Crystal & Symmetry & System & Theory & Remark & Result & observed \\
\hline
C5N4 & R3c & at 1 GPa & HSE06+D3 & - & cell parameter a 8.670 angstrom; lattice constant c 11.31 angstrom; crystal density 1.571 g cm⁻³; average nearest-neighbor distance ⟨dNN⟩ 1.184 angstrom; shortest C–neighbor distance in the first coordination shell 1.146 angstrom; maximum distance from C to its first-shell neighbors 1.477 angstrom & C5N4 (R3c) at ambient pressure: a = 9.062, c = 11.625 Å \\
tetragonal Cu2Mg2Ba & I4/mmm & - & r2SCAN & - & cell parameter a 4.401 angstrom; lattice constant c 12.18 angstrom; crystal density 4.408 g cm⁻³; average nearest-neighbor distance ⟨dNN⟩ 2.845 angstrom; shortest Ba–neighbor distance in the first coordination shell 3.377 angstrom; maximum distance from Ba to its first-shell neighbors 3.756 angstrom & - \\
Cd2Si2PSbAs2 & C2 & +2% uniaxial strain along [010] & HSE06 & - & cell parameter a 12.32 angstrom; b-axis length 6.081 angstrom; lattice constant c 5.967 angstrom; crystal density 4.878 g cm⁻³; average nearest-neighbor distance ⟨dNN⟩ 2.408 angstrom; shortest Cd–neighbor distance in the first coordination shell 2.574 angstrom & - \\
orthorhombic InAgPdCo & Pmmm & - & r2SCAN & - & cell parameter a 3.892 angstrom; b-axis length 3.983 angstrom; lattice constant c 4.151 angstrom; crystal density 10.02 g cm⁻³; average nearest-neighbor distance ⟨dNN⟩ 2.784 angstrom; shortest Ag–neighbor distance in the first coordination shell 2.784 angstrom & - \\
chalcopyrite zinc silicon phosphide & - & - & r2SCAN & - & cell parameter a 5.377 angstrom; lattice constant c 10.47 angstrom; crystal density 3.411 g cm⁻³; average nearest-neighbor distance ⟨dNN⟩ 2.283 angstrom & a = 5.4, c = 10.441 Å (chalcopyrite, 298 K), density 3.39 g/cm³ (X-ray) \\
tetragonal MgLiRbSe2 & I-4m2 & - & r2SCAN & - & cell parameter a 4.296 angstrom; lattice constant c 14.23 angstrom; crystal density 3.473 g cm⁻³; average nearest-neighbor distance ⟨dNN⟩ 2.807 angstrom; mean interatomic distance between magnesium and its 4 nearest neighbouring atoms 2.583 angstrom & - \\
CsMgAuTe2 & Cmme & - & r2SCAN & - & cell parameter a 6.928 angstrom; b-axis length 15.41 angstrom; lattice constant c 6.820 angstrom; crystal density 5.560 g cm⁻³; average nearest-neighbor distance ⟨dNN⟩ 2.921 angstrom & - \\
B2 CoAl & Pm-3m & - & r2SCAN & - & cell parameter a 2.821 angstrom; crystal density 6.354 g cm⁻³; average nearest-neighbor distance ⟨dNN⟩ 2.443 angstrom; mean interatomic distance between cobalt and its 8 nearest neighbouring atoms 2.443 angstrom & a = 2.862 Å (CsCl type), density 6.04 g/cm³ \\
rhombohedral ordered In0.2Ga0.8N & R3m & - & HSE06 & - & cell parameter a 3.245 angstrom; lattice constant c 39.99 angstrom; crystal density 6.334 g cm⁻³; average nearest-neighbor distance ⟨dNN⟩ 1.956 angstrom & - \\
AlGaTe3 & Cc & - & HSE06 & - & cell parameter a 7.426 angstrom; b-axis length 12.66 angstrom; lattice constant c 7.424 angstrom; crystal density 4.902 g cm⁻³; average nearest-neighbor distance ⟨dNN⟩ 2.596 angstrom; lattice parameter β (conventional cell) 111.4 degrees & - \\
3R-tungsten disulfide & - & - & HSE06+D3 & - & cell parameter a 3.144 angstrom; lattice constant c 18.93 angstrom; crystal density 7.623 g cm⁻³; average nearest-neighbor distance ⟨dNN⟩ 2.391 angstrom; shortest W–neighbor distance in the first coordination shell 2.391 angstrom; maximum distance from W to its first-shell neighbors 2.391 angstrom & a = 3.149, c = 18.434 Å (3R), density 7.73 g/cm³ (3R) \\
RbLiZrF6 & P312 & - & r2SCAN & - & cell parameter a 5.412 angstrom; lattice constant c 6.092 angstrom; crystal density 3.198 g cm⁻³; average nearest-neighbor distance ⟨dNN⟩ 2.109 angstrom & - \\
hexagonal AgF2H & P6_3/mmc & - & r2SCAN & doubtful: two programs disagree under PBEsol & cell parameter a 3.712 angstrom; lattice constant c 9.369 angstrom & - \\
triclinic CsSiS3 & P-1 & - & r2SCAN & - & cell parameter a 6.213 angstrom; b-axis length 7.027 angstrom; lattice constant c 7.790 angstrom; crystal density 3.009 g cm⁻³; average nearest-neighbor distance ⟨dNN⟩ 2.422 angstrom; shortest S–neighbor distance in the first coordination shell 2.144 angstrom & - \\
monoclinic silver carbonate & - & - & r2SCAN & - & cell parameter a 3.180 angstrom; b-axis length 9.644 angstrom; lattice constant c 4.904 angstrom; crystal density 6.101 g cm⁻³; average nearest-neighbor distance ⟨dNN⟩ 1.597 angstrom; lattice parameter β (conventional cell) 93.63 degrees & a = 4.852, b = 9.549, c = 3.254 Å (295 K, synchrotron X-ray powder diffraction, on the paper's own axes), density 6.08 g/cm³ (298 K) \\
1T-titanium diselenide & - & +2.4% uniaxial strain parallel to [11-20] & r2SCAN+D3(BJ) & - & cell parameter a 3.543 angstrom; lattice constant c 5.994 angstrom; crystal density 5.171 g cm⁻³; average nearest-neighbor distance ⟨dNN⟩ 2.539 angstrom; shortest Ti–neighbor distance in the first coordination shell 2.539 angstrom; maximum distance from Ti to its first-shell neighbors 2.560 angstrom & unstrained TiSe2 (hexagonal, P-3m1): a = 3.53 Å, density 5.26 g/cm³ \\
hexagonal Ga3Pd2Ca & P6/mmm & - & r2SCAN & - & cell parameter a 5.387 angstrom; lattice constant c 4.220 angstrom; crystal density 7.234 g cm⁻³; average nearest-neighbor distance ⟨dNN⟩ 2.703 angstrom & - \\
corundum-type indium oxide & - & under biaxial strain of +1.5% in the (11-20) plane & r2SCAN & - & cell parameter a 5.551 angstrom; lattice constant c 14.78 angstrom; crystal density 7.118 g cm⁻³; average nearest-neighbor distance ⟨dNN⟩ 2.132 angstrom; shortest In–neighbor distance in the first coordination shell 2.128 angstrom; maximum distance from In to its first-shell neighbors 2.286 angstrom & unstrained In2O3 (R-3c): a = 5.483, c = 14.493 Å (powder XRD); unstrained In2O3 (rhombohedral, R-3c): density 7.31 g/cm³ \\
rhombohedral AlBN2 & R3m & under 20 GPa pressure & r2SCAN & - & cell parameter a 2.779 angstrom; lattice constant c 27.40 angstrom; crystal density 3.579 g cm⁻³; average nearest-neighbor distance ⟨dNN⟩ 1.623 angstrom; shortest N–neighbor distance in the first coordination shell 1.497 angstrom; maximum distance from N to its first-shell neighbors 1.834 angstrom & - \\
δ-Al3Ni2 & P-3m1 & - & r2SCAN & - & cell parameter a 4.006 angstrom; lattice constant c 4.863 angstrom; crystal density 4.873 g cm⁻³; average nearest-neighbor distance ⟨dNN⟩ 2.420 angstrom; shortest Ni–neighbor distance in the first coordination shell 2.419 angstrom; maximum distance from Ni to its first-shell neighbors 2.714 angstrom & a = 4.04 Å (δ, hP5), density 4.9 g/cm³ \\
orthorhombic Pt2Mo & Immm & -0.5% uniaxial strain parallel to [100] & r2SCAN & - & cell parameter a 2.746 angstrom; b-axis length 3.965 angstrom; lattice constant c 8.306 angstrom; crystal density 17.85 g cm⁻³; average nearest-neighbor distance ⟨dNN⟩ 2.725 angstrom; shortest Mo–neighbor distance in the first coordination shell 2.746 angstrom & Pt2Mo (Immm): a = 2.748, b = 3.915, c = 8.238 Å (diffraction, on the paper's own axes) \\
2H-copper aluminum oxide & - & under biaxial strain of +2% in the (11-20) plane & r2SCAN & - & cell parameter a 2.879 angstrom; lattice constant c 11.54 angstrom; crystal density 4.987 g cm⁻³; average nearest-neighbor distance ⟨dNN⟩ 1.906 angstrom; shortest Cu–neighbor distance in the first coordination shell 1.905 angstrom; maximum distance from Cu to its first-shell neighbors 1.905 angstrom & unstrained CuAlO2 (delafossite, 2H, P63/mmc): a = 2.863, c = 11.314 Å; unstrained CuAlO2 (rhombohedral, R-3m): density 5.104 g/cm³ (X-ray) \\
monoclinic TiSrF5 & C2/c & under 1.5 GPa pressure & r2SCAN & - & cell parameter a 9.376 angstrom; b-axis length 6.759 angstrom; lattice constant c 7.861 angstrom; crystal density 3.385 g cm⁻³; average nearest-neighbor distance ⟨dNN⟩ 2.011 angstrom; shortest Sr–neighbor distance in the first coordination shell 2.386 angstrom & - \\
monoclinic ordered InP0.5As0.5 & C2/m & - & PBEsol & - & cell parameter a 6.729 angstrom; b-axis length 3.901 angstrom; lattice constant c 6.912 angstrom; crystal density 6.494 g cm⁻³; average nearest-neighbor distance ⟨dNN⟩ 2.752 angstrom; mean interatomic distance between arsenic and its 6 nearest neighbouring atoms 2.828 angstrom & - \\